1. GaP (R-3m): DFT-PBEsol lattice constant a 3.829 Å, lattice constant c 19.07 Å
2. tetragonal HfO<sub>2</sub> (hafnia) (P4<sub>2</sub>/nmc), with -3% equibiaxial strain applied parallel to (001): DFT-PBEsol lattice constant a 3.446 Å, lattice constant c 5.233 Å
3. hexagonal Ni<sub>4</sub>AlAs<sub>3</sub> (P-6m2), Al-site Hg (Hg<sub>Al</sub>), 1 in every 4 substituted: DFT-PBEsol lattice constant a 3.610 Å, lattice constant c 9.914 Å, mean distance from the doped site to its 6 nearest neighbours 2.550 Å, change in volume per atom 1.586 %
4. orthorhombic SrBiO<sub>2</sub>Br (Cmcm): DFT-PBE lattice constant a 5.856 Å, lattice constant b 13.20 Å, lattice constant c 5.734 Å, density 6.123 g/cm³, mean distance to the nearest neighbour 2.525 Å, mean distance from Br to its 20 nearest neighbours 3.812 Å [expt.: a = 5.768, b = 12.825, c = 5.646 Å (diffraction, on the paper's own axes)]
5. HgSn3 (P63/mmc): DFT-PBEsol lattice constant a 6.553 Å, lattice constant c 5.496 Å, density 9.046 g/cm³, mean distance to the nearest neighbour 3.269 Å, shortest distance between two atoms 3.266 Å
6. trigonal InGa<sub>3</sub>Al<sub>2</sub>N<sub>6</sub> (P3m1): DFT-PBE lattice constant a 3.243 Å, lattice constant c 15.89 Å
7. HfC (I4/mmm), under +0.5% of biaxial strain in the (001) plane: DFT-PBEsol lattice constant a 3.272 Å, lattice constant c 4.612 Å
8. orthorhombic ordered TaW<sub>0.5</sub>Mo<sub>0.5</sub>Al<sub>6</sub> (Pmmm): DFT-PBEsol lattice constant a 3.815 Å, lattice constant b 7.625 Å, lattice constant c 8.377 Å
9. orthorhombic ordered Mg<sub>0.25</sub>Zn<sub>0.75</sub>Te (Pmm2), Zn-site Cd (Cd<sub>Zn</sub>) (site 2 of 2), 1 in every 12 substituted: DFT-r2SCAN lattice constant a 4.395 Å, lattice constant b 8.803 Å, lattice constant c 6.251 Å, mean distance from the doped site to its 4 nearest neighbours 2.809 Å, change in volume per atom 1.348 %
10. triclinic Hf<sub>6</sub>Zr<sub>8</sub>ON<sub>13</sub> (P-1): DFT-r2SCAN lattice constant a 6.431 Å, lattice constant b 7.210 Å, lattice constant c 8.553 Å
11. orthorhombic CeZr<sub>3</sub>O<sub>8</sub> (Amm2), Zr-site Sc (Sc<sub>Zr</sub>) (site 1 of 2), 1 in every 6 substituted: DFT-PBEsol lattice constant a 3.668 Å, lattice constant b 7.205 Å, lattice constant c 10.47 Å, mean distance from the doped site to its 8 nearest neighbours 2.250 Å, change in volume per atom -0.269 %
12. hexagonal SbVSe<sub>4</sub> (P-6m2), vanadium-site W (W<sub>V</sub>), 1 in every 4 substituted: PBE+D3(BJ) lattice constant a 3.456 Å, lattice constant c 12.87 Å, mean distance from the doped site to its 6 nearest neighbours 2.551 Å, change in volume per atom -0.244 %
13. orthorhombic ordered Hf<sub>0.5</sub>Ti<sub>0.5</sub>S<sub>2</sub> (Cmmm), Hf-site vanadium, 1 in every 4 substituted: DFT-r2SCAN lattice constant a 8.363 Å, lattice constant b 8.389 Å, lattice constant c 3.506 Å, mean distance from the doped site to its 6 nearest neighbours 2.385 Å, change in volume per atom -2.856 %
14. Cs2PdI2F4 (C2/m): DFT-PBE lattice constant a 10.88 Å, lattice constant b 7.369 Å, lattice constant c 8.819 Å, density 4.068 g/cm³, mean distance to the nearest neighbour 2.405 Å, β of the conventional cell 125.9 °
15. monoclinic Zr<sub>2</sub>WTiSe<sub>8</sub> (C2/m): rev-vdW-DF2 lattice constant a 12.41 Å, lattice constant b 7.156 Å, lattice constant c 6.141 Å, density 6.370 g/cm³, mean distance to the nearest neighbour 2.591 Å, β of the conventional cell 90.04 °
16. rock-salt tin monoselenide: DFT-PBEsol lattice constant a 5.936 Å, density 6.279 g/cm³, mean distance to the nearest neighbour 2.968 Å, mean distance from Sn to its 6 nearest neighbours 2.968 Å [expt.: a = 6.02 Å (halite, 298 K); SnSe (Pnma): density = 6.2 g/cm³]
17. Ti2Pt2GeSi (R3m), Sc substituting for Ti (10-fold site), under -0.8% of biaxial strain in the (0001) plane ({111} on the underlying cubic axes), 1 in 8: DFT-PBE lattice constant a 4.168 Å, lattice constant c 20.95 Å, mean distance from the doped site to its 10 nearest neighbours 2.850 Å, change in volume per atom 1.039 %
18. cubic CaCl<sub>2</sub> (calcium chloride) (Fm-3m): DFT-r2SCAN lattice constant a 6.702 Å, density 2.449 g/cm³, mean distance to the nearest neighbour 2.902 Å, shortest distance between two atoms 2.902 Å [expt.: CaCl2 (hydrophilite, Pnnm): density = 2.2 g/cm³ (X-ray)]
19. pyrite palladium diselenide: DFT-PBEsol lattice constant a 6.155 Å, density 7.529 g/cm³, mean distance to the nearest neighbour 2.491 Å, shortest distance between two atoms 2.450 Å [expt.: PdSe2 (distorted pyrite-type orthorhombic, Pbca): density = 6.77 g/cm³]
20. GaAlAs2 (C2), Zn substituting for Ga (site 1 of 2), 11.1% Zn: DFT-PBE lattice constant a 12.83 Å, lattice constant b 5.751 Å, lattice constant c 8.132 Å, mean distance from the doped site to its 4 nearest neighbours 2.470 Å, change in volume per atom -0.269 %
21. hexagonal LiMg<sub>7</sub> (P-6m2), Mg-site Zn (Zn<sub>Mg</sub>) (site 3 of 3), +0.5% biaxial strain in the (0001) plane, 1/21 doping: DFT-PBEsol lattice constant a 6.373 Å, lattice constant c 4.991 Å, mean distance from the doped site to its 12 nearest neighbours 3.098 Å, change in volume per atom -1.199 %
22. NaI (Fm-3m): DFT-PBEsol lattice constant a 6.405 Å [expt.: a = 6.473 Å]
23. orthorhombic CaSb<sub>2</sub> (calcium diantimonide) (Cmcm): DFT-PBEsol lattice constant a 4.594 Å, lattice constant b 16.70 Å, lattice constant c 4.239 Å, density 5.793 g/cm³, mean distance to the nearest neighbour 3.099 Å, shortest distance between two atoms 2.967 Å
24. trigonal Ba<sub>2</sub>TiNbS<sub>6</sub> (P-3m1): DFT (LDA) lattice constant a 6.668 Å, lattice constant c 5.633 Å, density 4.653 g/cm³, mean distance to the nearest neighbour 2.602 Å, shortest distance between two atoms 2.416 Å
25. cubic TiNbCo<sub>4</sub> (F-43m): DFT-PBEsol lattice constant a 6.600 Å
26. monoclinic TiHfCN (Pm): DFT-r2SCAN lattice constant a 6.310 Å, lattice constant b 4.419 Å, lattice constant c 7.042 Å, β of the conventional cell 116.3 °
27. HfZr2CN2 (P3m1), P substituting for C, 11.1% P: DFT-PBEsol lattice constant a 3.253 Å, lattice constant c 7.959 Å, mean distance from the doped site to its 6 nearest neighbours 2.445 Å, change in volume per atom 1.570 %
28. orthorhombic Ir<sub>3</sub>Co<sub>5</sub> (Fmm2), Ir-site Au (Au<sub>Ir</sub>) (site 1 of 2), -3.6% biaxial strain in the (100) plane ({11-20} of the parent hexagonal lattice), 16.7% Au doping: DFT-PBEsol lattice constant a 5.450 Å, lattice constant b 7.999 Å, lattice constant c 8.534 Å, mean distance from the doped site to its 12 nearest neighbours 2.582 Å, change in volume per atom 1.584 %
29. cubic Laves phase LaIr<sub>2</sub>, La-site Ba (Ba<sub>La</sub>), 1 in every 8 substituted: DFT-PBEsol lattice constant a 7.664 Å, mean distance from the doped site to its 16 nearest neighbours 3.250 Å, change in volume per atom 0.925 %
30. beta-GaSe (P63/mmc), Sn substituting for Ga, 1 in 16: PBE+D3(BJ) lattice constant a 3.801 Å, lattice constant c 15.93 Å, mean distance from the doped site to its 4 nearest neighbours 2.642 Å, change in volume per atom 0.929 %
31. monoclinic ordered Hf<sub>0.4</sub>Zr<sub>0.2</sub>Ti<sub>0.4</sub>N (C2/m): DFT-r2SCAN lattice constant a 9.903 Å, lattice constant b 4.447 Å, lattice constant c 7.006 Å
32. Mo4SSe5Te2 (Pm): PBE+D3(BJ) lattice constant a 5.740 Å, lattice constant b 3.315 Å, lattice constant c 12.89 Å